SevenNet-l3i5 (machine-learned potential) gives LaTiRh2Zn (space group I-4m2) (remark: without LO-TO splitting) a highest-frequency Γ mode without LO–TO splitting of 223 cm⁻¹.
r2SCANh gives Hg3Be2Se5 (space group R3m) a theoretical energy band gap of 0.5 eV.
r2SCAN-L predicts that ScTiN (space group P-6m2) (remark: doubtful: the average over energy may be far from the value at the Fermi level itself, and can even change the other way) has a DOS within ~0.2 eV of E_F of 0.469 states/eV per atom.
mTASK predicts that MgVO3 (space group Cmcm) (-0.8% (100) biaxial strain) has a maximum site-projected spin moment of 1.140 Bohr magnetons.
As measured, unstrained Ca3GeO (Pm-3m) has a volume of 21.14 Å³/atom (diffraction). PBEsol gives Ca3GeO (space group Imma) (+1.5% (001) biaxial strain) a mean atomic volume of 21 Å³ per atom.
HSE06 predicts that PdGa (space group Pnma) (cell parameters taken from PdSn) (remark: without LO-TO splitting) has a highest-frequency Γ mode without LO–TO splitting of 137 cm⁻¹.
PET-OMat-S (machine-learned potential) predicts that ordered Ba0.5Sr0.5ZnIn (space group P-3m1) has a lowest optical phonon frequency at Γ (imaginary shown as negative) of 55.58 cm⁻¹.
r2SCAN+SOC predicts that Ta3Ga (space group Pmmn) has a mean atomic volume of 17 Å³ per atom.
r2SCAN predicts that ordered Cs0.25K0.75Cl (space group Cmmm) (+1.5% (010) biaxial strain) has a lowest optical phonon frequency at Γ (imaginary shown as negative) of 44.55 cm⁻¹.
evGW@r2SCAN gives KBa2AsO5 (space group Immm) a theoretical energy band gap of 4.6 eV.
PBEsol gives CsSnTe2S (space group P1) an average electron effective mass of 0.27 mₑ.
PBEsol gives AlGaNP (space group P1) (uniaxial strain ε = +0.75% along [100]) an E_strain of 0.243 meV per atom and a longitudinal stress in uniaxial tension (+) or compression (−) of 0.720 GPa.